Calculated properties

Calculations on a sheet of SnPtS2Se2 with hybrid DFT (HSE06) yield a calculated band gap of 1.56 eV.
With hybrid DFT (HSE06), we obtain for a sheet of FeS a calculated band gap of 0.00 eV.
With PBE0@PBE, we obtain for TaSbO5 [I4mm] a calculated band gap of 4.35 eV.
Calculations on GeO<sub>8</sub>Si<sub>3</sub> [C2, monoclinic] with HSE06@PBE yield a calculated band gap of 6.93 eV.
Calculations on HfO<sub>6</sub>Pb<sub>2</sub>Sn [P4mm, tetragonal] with RPBE yield a calculated band gap of 2.43 eV.
With DFT-PBEsol, we obtain for LaScO3 [I4/mcm] (at 10 GPa) a calculated band gap of 3.19 eV. When LaScO3 (Pnma) at ambient pressure is measured, the band gap is 6.0 eV (onset of optical conductivity).
Calculations on ZrTi3O8 [P-4m2] with GW (G0W0 from PBE) yield a calculated band gap of 3.65 eV.
With hybrid DFT (HSE06), we obtain for AlN<sub>4</sub>Y<sub>3</sub> [P-43m, cubic] a calculated band gap of 1.72 eV.
With LAK, we obtain for NbO<sub>2</sub> [I4<sub>1</sub>/a, tetragonal] (-1.6% uniaxial strain along [001]) a calculated band gap of 0.64 eV. When NbO2 (distorted rutile, body-centred tetragonal, I41/a) is measured, the band gap is 0.85 eV (film, optical absorption).
With DFT-PBE, we obtain for Ag8SbAs3 [Amm2] a calculated band gap of 0.00 eV.
Calculations on AgNO3 [R-3c] with GW (G0W0 from PBE) yield a calculated band gap of 3.39 eV.
With DFT (LDA), we obtain for HfN<sub>4</sub>Nb<sub>2</sub>Ta [P2/m, monoclinic] (at 2.5 GPa) a calculated band gap of 0.00 eV.
With hybrid DFT (HSE06), we obtain for O<sub>9</sub>Pb<sub>3</sub>SnTi<sub>2</sub> [P4mm, tetragonal] (-0.75% biaxial strain in the (001) plane) a calculated band gap of 2.89 eV.
Calculations on clausthalite (PbSe) with GW (G0W0 from PBE) yield a calculated band gap of 0.61 eV. In experiments on it, the band gap is 0.27 eV (powder, diffuse reflectance).
Calculations on Ir<sub>2</sub>MoRh [P3m1, trigonal] (on the lattice of MoRhCo2) with MS2 yield a calculated band gap of 0.00 eV.
Calculations on NbO<sub>5</sub>Ta [Pmc2<sub>1</sub>, orthorhombic] (-1.5% uniaxial strain along [100]) with HSE06@PBE yield a calculated band gap of 3.83 eV.